Simulation summary

ordered Hf₀.₅Ti₀.₅S₂ (P3̄m1), +1% biaxial strain in the (0001) plane by optB88-vdW => calculated band gap 0.34 eV
NbInS₄ (P6̄m2) by r2SCAN+rVV10 => calculated band gap 0.00 eV
HfCSi₂Te₈ (P3m1) by PBE+D3(BJ) => calculated band gap 0.00 eV
FeAlO₃ (R3c) by HSE06 hybrid DFT (remark: not the ground state) => calculated band gap 3.12 eV
PtMnTe₂ (Pmma), +2% uniaxial strain along [100] by r2SCAN meta-GGA (remark: doubtful: it relaxed to a cell whose proportions differ from the given one's by over 8%) => calculated band gap 0.00 eV
Al₂In₂SbPAs₂ (P1), P1 order with 67% unlike pairs by HSE06@PBE => calculated band gap 1.21 eV
Cd₂ZnMg₃S₃Se₃ (Cm), +1.5% uniaxial strain along [010] by GLLB-SC => calculated band gap 3.13 eV
ordered GeS₀.₅Se₀.₅ (P2₁/m), +3.6% biaxial strain in the (001) plane by DFT-LDA => calculated band gap 0.63 eV [experiment: unstrained GeS0.5Se0.5 (alloy, Pnma): band gap = 1.38 eV (polarised absorption and photoreflectance)]
AlB₇P₈ (P6̄m2), at 1.5 GPa by PBE+D3(BJ) => calculated band gap 0.00 eV
SnCdPtCa (Amm2) by DFT (PBE) => calculated band gap 0.00 eV
Ta₂S₅ (Pmmn) by HSE06@PBE => calculated band gap 1.69 eV
MoWSeTe₂S (P3m1) by DFT (PBEsol) => calculated band gap 0.46 eV
GeHf₂N₄ (Pm) by r2SCAN meta-GGA => calculated band gap 1.73 eV
TiCaO₃ (I4/mcm), on the lattice of SrTiO3 by DFT (PBEsol) => calculated band gap 2.05 eV [experiment: unstrained TiCaO3 (Pnma): band gap = 3.4 eV]
In₂AlScO₆ (R3), -1.5% uniaxial strain along [0001] by DFT (PBEsol) => calculated band gap 2.57 eV
Ti₂ZrHfO₈ (Cmm2) by HSE06 hybrid DFT => calculated band gap 3.90 eV